* monoclinic Na4PtRuSb4 [C2/m], +0.75% uniaxial strain along [010]: BLYP cell volume per atom 27.8 Å^3/atom
* SSeSn, ultrathin sheet: PBEsol unit-cell edge length a 3.725 Å, mean nearest-neighbour (NN) spacing 2.626 Å, z_max − z_min of the atomic positions 3.062 Å, d_min(Sn–first shell) 2.596 Å, longest Sn bond length in the first coordination shell 2.686 Å
* trigonal CNRuTa [P3m1]: TPSS N(E) within ~0.4 eV of E_F 0.530 states/eV per atom
* monoclinic S8Ti5 [C2/m], -1.2% biaxial strain in the (001) plane: r2SCAN cell volume per atom 17.8 Å^3/atom
* trigonal carborundum [P3m1], +1.5% biaxial strain in the (0001) plane, other dimensions held: PBE mean nearest-neighbour (NN) spacing 1.907 Å, d_min(Si–first shell) 1.905 Å, longest Si bond length in the first coordination shell 1.919 Å
* HfSnSe4 [P-3m1]: PBE+D3(BJ) bulk modulus K 35 GPa
* tetragonal ordered AlP0.8As0.2 [I-4], -3% biaxial strain in the (001) plane: r2SCAN cell volume per atom 20.3 Å^3/atom
* orthorhombic Ge2TaTi [Pmm2], +1.2% biaxial strain in the (001) plane: PBEsol cell volume per atom 16.2 Å^3/atom
* tetragonal CuMo [P4/mmm]: PET-OMAD-S (machine-learned potential) (remark: without LO-TO splitting) highest phonon wavenumber at q = 0 (without LO–TO splitting) 248 cm^-1
* Ag3Cu3Sn2 [Pm], +2% biaxial strain in the (100) plane: MACE-MPA-0 (machine-learned potential) cell volume per atom 17.2 Å^3/atom
* Ta2MoN3 [P-6]: PBEsol cell volume per atom 11.0 Å^3/atom
* orthorhombic sodium nickel dioxide [Cmcm], no spin: PBEsol (remark: doubtful: the average over energy may be far from the value at the Fermi level itself, and can even change the other way) N(E) within ~0.4 eV of E_F 0.677 states/eV per atom
* orthorhombic F4K2OTe [Cmcm], at 1.5 GPa: r2SCAN calculated band gap 5.36 eV
* Co2Ni2GeSi3 [Pm], +2% uniaxial strain along [001]: GFN1-xTB (tight binding) cell volume per atom 13.1 Å^3/atom
* tetragonal anhydrous lithium hydroxide [P4/nmm], -1.5% uniaxial strain along [100]: LDA average high-frequency dielectric constant 2.428, long-wavelength index of refraction (isotropic average) 1.558 [experimental value: unstrained LiOH (P4/nmm): refractive index = 1.464 (at 589 nm)]
* trigonal CdCu2O4Sn [P-3m1], at 20 GPa: RPBE+D3 calculated band gap 0.00 eV
* ScCu2GaO4 [P312], -1.5% biaxial strain in the (0001) plane: PBEsol CBM effective mass 0.59 mₑ
* rhombohedral Co3Fe3Ga2 [R-3m]: SevenNet-l3i5 (machine-learned potential) (remark: not the ground state) E_form -0.16 eV per atom
* tetragonal CaMg2S5Sn2 [I4/mmm]: PET-OMat-S (machine-learned potential) cell volume per atom 22.2 Å^3/atom
* monoclinic hafnium(IV) oxide, +1% biaxial strain in the (001) plane: PET-OMat-S (machine-learned potential) strain energy E_s 2.797 meV/atom, average in-plane normal stress (+ tensile, − compressive) 3.837 GPa
* trigonal CrCuF6Ni [P321]: PBE+U magnetization M 0.56 μB/atom
* rhombohedral GeHfO6Zn2 [R3]: SevenNet-0 (machine-learned potential) bulk modulus K 196 GPa
* rock-salt ScN [Fm-3m]: AM05 cell volume per atom 11.2 Å^3/atom [experimental value: volume = 11.39 Å³/atom (diffraction)]
* beta-quartz germanium(IV) oxide [P6222]: LAK calculated min. direct gap 4.087 eV [experimental value: GeO2 (rutile, P42/mnm): band gap = 4.68 eV]